Simulation summary

Crystal & Space group & Case & Method & Remark & Result & experiment \\
\hline
InAlS₂Se & Cmc2₁ & +3% biaxial strain in the (010) plane & HSE06+D3 & - & calculated band gap 2.25 eV & - \\
GaAlAsSb & P3m1 & - & r²SCAN & - & density 4.660 g/cm³; mean distance to the nearest neighbour 2.523 Å; lattice constant a 4.183 Å; lattice constant c 6.900 Å; mean distance from the As site to its 4 nearest neighbours 2.520 Å & - \\
molybdenum trioxide & P6/mmm & - & GGA-PBEsol & - & volume 10.5 Å³ per atom & MoO3 (Pnma): volume 12.68 Å³/atom (293 K, diffraction) \\
Y2Ni4AlGe3 & P-4m2 & +1.5% uniaxial strain along [100] & GGA-PBEsol & - & calculated band gap 0.00 eV & - \\
C7H6Bi2 & P21 & - & r2SCAN+rVV10 & doubtful & hole mass (harmonic mean over directions) 0.875 m_e & - \\
GdInSe₂ & R-3m & - & MACE-MPA-0 (machine-learned potential) & - & lowest optical phonon at the zone centre (negative if imaginary) 38.16 cm⁻¹ & - \\
SrPtCuGa₂ & P4/nmm & - & r2SCAN+D3(BJ)-ATM & - & volume 19.1 Å³ per atom & - \\
strontium peroxide & Pnma & +1% biaxial strain in the (010) plane & r²SCAN & - & volume 17.7 Å³ per atom & unstrained SrO2 (I4/mmm): volume 13.76 Å³/atom (diffraction) \\
Nb₆Mn₇ & R-3m & - & PET-OMat-S (machine-learned potential) & - & volume 14.3 Å³ per atom & - \\
V₂CrRh₉ & P4/mmm & on the lattice of V2CrCo9 & HSE & - & net magnetic moment 0.14 μB per atom & - \\
ordered AlP₀.₇₅As₀.₂₅ & R3m & - & PET-OMat-S+D3(BJ) (machine-learned potential) & - & volume 20.9 Å³ per atom & - \\
NbRh₂ & P6₃/mmc & - & r²SCAN & - & volume 15.5 Å³ per atom & - \\
Ga₂Al₄As₃Sb₃ & P3m1 & - & LDA & - & reflectance at 589 nm 40.44 %; refractive index at 589 nm 4.343; extinction coefficient at 589 nm 0.787; refractive index at 193 nm 0.891; extinction coefficient at 193 nm 2.407 & - \\
AgSc4AlSe8 & P-42m & +1.2% uniaxial strain along [100] & LDA & - & hole mass (harmonic mean over directions) 1.194 m_e & - \\
SiCl₂F₃I & Cmce & - & r2SCAN+D3(BJ) & - & mean electron effective mass 1.74 electron masses & - \\
Co₂NiCu₃Sn₂ & Pm & -1% uniaxial strain along [001] & GGA-PBEsol & - & lattice constant a 4.658 Å; lattice constant b 4.229 Å; lattice constant c 5.262 Å; density 9.684 g/cm³; mean distance to the nearest neighbour 2.548 Å; shortest distance from Co to its first shell of neighbours 2.520 Å & - \\
Pd₄Ag₂Hg & Immm & - & r²SCAN & - & lattice constant a 2.936 Å; lattice constant b 3.827 Å; lattice constant c 20.28 Å; density 12.27 g/cm³; mean distance to the nearest neighbour 2.807 Å & - \\
Cd₄HgS₄Te & Cm & +1.6% biaxial strain in the (001) plane & r2SCAN0 & - & calculated smallest direct gap 1.916 eV & - \\
ordered Sr₀.₂₅Ca₀.₇₅Au & P3m1 & - & HSE & - & density of states within about 0.2 eV of the Fermi level 0.423 states/eV per atom; shear modulus (Hill average) 8.40 GPa; Young's modulus (Hill average) 22.81 GPa; elastic constant C11 66.52 GPa; elastic constant C12 48.19 GPa; elastic constant C13 19.35 GPa & - \\
Ga3Al2P2Sb3 & I-4m2 & +3% shear strain between [110] and [001] & SevenNet-0 (machine-learned potential) & - & energy relative to the unstrained cell 1.528 meV/atom; shear stress 0.638 GPa & - \\
La3Pt2N3P2 & I4/mmm & - & GGA-PBEsol & - & volume 16.7 Å³ per atom & - \\
Pt₂Ga₂Sn & P-3m1 & - & PET-OMat-S (machine-learned potential) & - & lowest optical phonon at the zone centre (negative if imaginary) 66.92 cm⁻¹ & - \\
V₃Co₄Ge₂Si₂ & Immm & - & MACE-MPA-0 (machine-learned potential) & - & lowest optical phonon at the zone centre (negative if imaginary) 86.44 cm⁻¹ & - \\
In₂Pb₅ & R-3m & - & LDA & - & calculated band gap 0.00 eV & - \\